Simulation summary

1. NaLiCrO4 in I-4: DD-RSH-CAM computed direct band gap 7.506 eV
2. Zn3P2O8 in P-1: GGA-PBEsol computed direct band gap 3.484 eV
3. ZnTa2O6 in P42/mnm: HSE06 computed direct band gap 4.429 eV, median energy of optical transitions 8.647 eV; vs measured: ZnTa2O6 (Pbcn): band gap 4.36 eV
4. Cd2SnSSe2 in P-3m1: HSE06 (remark: doubtful) computed direct band gap 1.226 eV
5. S in C2/c, shear strain of +4.5% between the [010] and [001] directions: HSE06+D3 computed direct band gap 3.153 eV, hole eff. mass (directional harmonic avg.) 0.600 m_e, strain energy 0.887 meV/atom, shear stress component 0.232 GPa
6. MgZrS2 in P63/mmc, on the lattice of MgZrSe2: WC computed direct band gap 0.750 eV
7. C4H4AlI3N2 in P-1, constrained to the C4H4GaI3N2 lattice: HSEsol+SOC computed direct band gap 3.015 eV
8. C4O2S4 in P21/c, under 1 GPa pressure: r2SCAN+D3(BJ)-ATM computed direct band gap 2.685 eV
9. NiAs-type MgTe in P63/mmc, +1% uniaxial strain along [11-20]: LC-ωPBE computed direct band gap 7.239 eV; vs measured: unstrained MgTe (F-43m): band gap 3.5 eV (quoted in the Experimental column of Table 1)
10. CuAuInAlTe4 in I-4, under biaxial strain of +1.6% in the (110) plane: HISS computed direct band gap 1.031 eV, strain energy 4.673 meV/atom, mean in-plane normal stress in the tension-positive convention 1.547 GPa
11. Nb2Sn3S10 in C2/m, shear strain of +1.5% between the [010] and [100] directions: HSE06+D3(BJ) computed direct band gap 0.845 eV
12. Be8CoIrAl2 in P-4m2, -1% uniaxial strain parallel to [100]: PBEsol0 (remark: doubtful: the k-points may have missed a band edge, or a crossing of bands) computed direct band gap 1.635 eV
13. Tl2ZnF4 in I4/mmm, under biaxial strain of +1% in the (001) plane: HSEsol computed direct band gap 4.847 eV, median energy of optical transitions 8.728 eV
14. SrPbW2Se8 in I-4: evGW0@r2SCAN computed direct band gap 1.634 eV
15. HfSSe in C2/m, at 1.5 GPa: HSE06+D3(BJ) computed direct band gap 1.372 eV
16. PtS2 in P21/c: vdW-DF3-opt2 computed direct band gap 1.380 eV
17. C2As2F12N2Te4 in P21/c: DSH computed direct band gap 3.239 eV
18. Ag2BrI in P4/mmm: PBEsol+D3 computed direct band gap 2.573 eV
19. Zn3STe2 in C222, under biaxial strain of -1.5% in the (001) plane: HSE06 computed direct band gap 1.235 eV, strain energy 3.674 meV/atom, mean in-plane normal stress in the tension-positive convention -1.528 GPa
20. Na2SiS3 in Cmc21: BEEF-vdW computed direct band gap 3.302 eV
21. Mg3Al2O6 in R3m: vdW-DF3-opt2 computed direct band gap 3.810 eV
22. Al3B2As4Sb in Cm: GW (G0W0@r2SCAN) computed direct band gap 1.691 eV
23. Ta3NbO10 in P1, +1.5% uniaxial strain parallel to [100]: HSE06 computed direct band gap 4.613 eV
24. C7H6N4S in P-1: rVV10 computed direct band gap 1.942 eV
25. Zr4N2O5 in I4cm: HSE06 computed direct band gap 3.768 eV
26. KZnCl3 in Pm-3m: HSE06 computed direct band gap 3.509 eV, modulus of rigidity (Hill average) 18.88 GPa, Hill-averaged Young's modulus 48.77 GPa, elastic modulus C11 61.79 GPa, elastic modulus C12 27.54 GPa, elastic modulus C44 20.16 GPa
27. HfSn3S7Se in R3m, -1.6% biaxial strain in the (0001) plane: SCAN computed direct band gap 0.956 eV
28. Fr2AsOF5 in I4mm, under 6 GPa pressure: HSE06 computed direct band gap 5.363 eV, hole eff. mass (directional harmonic avg.) 1.563 m_e
29. C6H8N2O2 in P21/c, under 2 GPa pressure: optB86b-vdW computed direct band gap 2.191 eV
30. β-cristobalite SiO2 in I-42d: r²SCAN computed direct band gap 6.526 eV; vs measured: SiO2 (P42/mnm): optical gap 8.75 eV (single crystal, 290 K, optical absorption threshold)
31. Sn3GeTe4 in P2/c, +1.5% uniaxial strain parallel to [001]: HSE06 computed direct band gap 0.417 eV, median energy of optical transitions 1.799 eV
32. stannite Cu2CdGeSe4 in I-42m, -3% biaxial strain in the (100) plane: HSE06 computed direct band gap 0.898 eV, strain energy 9.065 meV/atom, mean in-plane normal stress in the tension-positive convention -2.086 GPa; vs measured: unstrained Cu2CdGeSe4 (α, stannite type, I-42m): band gap 1.29 eV